Computed values

wurtzite ZnTe in No. 186, +2.25% [0001]/[1-100] shear strain by LAK -> calculated direct band gap 2.060 eV; vs expt.: ZnTe (P63mc): band gap = 2.3 eV (nanostructure, micro-photoluminescence of single nanowires at room temperature)
BaCdOTe in P63mc by HSE06 hybrid DFT -> calculated direct band gap 2.500 eV
As2 In3 N1 in No. 119 by PBEsol0 (remark: doubtful: the run may have ended in a false, metastable or unconverged electronic or spin state) -> calculated direct band gap 0.498 eV
ordered K0.5Rb1.5PdH2 in No. 38, uniaxial strain ∥ [010]: -1.6% by HSE06 hybrid DFT -> calculated direct band gap 1.900 eV, elastic strain energy 0.588 meV per atom, σ_uniaxial (tensile > 0) -0.507 GPa
MgHgO2 in R-3m, at 8 GPa by GW (G₀W₀@PBE) -> calculated direct band gap 3.255 eV
Cs1 O3 Rb1 Sn2 in No. 166 by HSE06 hybrid DFT -> calculated direct band gap 1.831 eV
ordered Mg0.5Zn0.5Se in No. 160, biaxial ε∥ = -2.4%, (0001) plane by GW (G₀W₀@PBE) -> calculated direct band gap 2.961 eV
Al1 Bi1 O6 Zn2 in No. 146 by PBE0 -> calculated direct band gap 3.339 eV
Al2 Cu1 Li1 Se4 in No. 82 by GW (G₀W₀@r2SCAN) -> calculated direct band gap 2.876 eV
Al1 K1 Te2 in No. 140 by DFT (PBEsol) -> calculated direct band gap 1.664 eV
zinc-blende AlAs in F-43m, +1.5% biaxial strain in the (110) plane, other dimensions held by HISS -> calculated direct band gap 3.004 eV; vs expt.: unstrained AlAs (zincblende, F-43m): smallest direct gap = 3.03 eV (300 K, excitonic gap, high impurity content, photoluminescence)
Hf2S3Se in Pm, -1.5% biaxial strain in the (100) plane by DFT-LDA -> calculated direct band gap 0.449 eV
As3 B3 Ga1 Sb1 in No. 156 by HSE06 hybrid DFT -> calculated direct band gap 0.962 eV
Cl2 Hf1 I4 Rb2 in No. 12 by DFT (PBEsol) -> calculated direct band gap 2.316 eV
herzenbergite (SnS), biaxial ε∥ = -1%, (100) plane by r2SCAN meta-GGA -> calculated direct band gap 1.451 eV; vs expt.: unstrained SnS (alpha-SnS, orthorhombic Pnma): smallest direct gap = 1.39 eV (single crystal, 27 K, spectroscopic ellipsometry)
ZrGe2O6 in P-31m by HISS+SOC -> calculated direct band gap 6.440 eV
ordered RbAuSe0.5Te0.25S0.25 in No. 44 by HISS -> calculated direct band gap 3.222 eV
Be1 Cd1 Se1 Te1 in No. 25, uniaxial strain ∥ [001]: +0.5% by PBEsol0 -> calculated direct band gap 2.391 eV
Ba2 Bi1 K2 Sb1 in No. 115, biaxial ε∥ = -2.25%, (100) plane by HSE06 hybrid DFT -> calculated direct band gap 1.491 eV
Mg3ZnO4 in Pmmm, at 12 GPa by DD-r2SCANH -> calculated direct band gap 7.594 eV
Sc2 Se3 in No. 15 by GW (G₀W₀@PBEsol) -> calculated direct band gap 1.903 eV; vs expt.: Sc2 Se3 (Fddd): band gap = 2.13 eV
K2 S4 Sn1 Th1 in No. 10, constrained to the Tl2ThSnS4 lattice by DSH -> calculated direct band gap 2.551 eV
Ag1 Bi1 Sr1 in No. 186, constrained to the CaAgBi lattice by r2SCAN meta-GGA -> calculated direct band gap 0.245 eV
I6 Na2 Pt1 in No. 148, uniaxial strain ∥ [11-20]: -3% by HSE06+D3(BJ) -> calculated direct band gap 2.026 eV, elastic strain energy 2.168 meV per atom, σ_uniaxial (tensile > 0) -0.705 GPa
Al1 Na1 S2 in No. 160 by DD-PBE0 -> calculated direct band gap 4.333 eV
RuTe2 in Pa-3, at 1 GPa by EV93 -> calculated direct band gap 0.495 eV
Cd1 Hf1 N2 in No. 122 by HSE06 hybrid DFT -> calculated direct band gap 3.335 eV
Ga2 O5 Zn2 in No. 160, biaxial ε∥ = -3%, (10-10) plane by r2SCAN+D4 -> calculated direct band gap 1.851 eV
ordered In0.25Al0.75Sb0.25As0.75 in No. 156 by SCAN -> calculated direct band gap 0.662 eV
Au1 La1 S1 Sr1 Te2 in No. 63, biaxial ε∥ = -0.8%, (001) plane by BLYP -> calculated direct band gap 0.879 eV
Ca1 F2 in No. 136 by HSE06@PBE -> calculated direct band gap 9.095 eV; vs expt.: Ca1 F2 (Fm-3m): smallest direct gap = 12.1 eV (far-UV reflectance)
Cd1 Mg1 Pb1 Te4 Zn1 in No. 10 by HSE06 hybrid DFT -> calculated direct band gap 1.059 eV